Calculated properties

rutile magnesium fluoride (space group P42/mnm), TiO2 (rutile) type input geometry by GGA-PBEsol -> average volume per atom 10.9 Å3/atom; vs experimental value: volume = 10.87 Å³/atom (diffraction)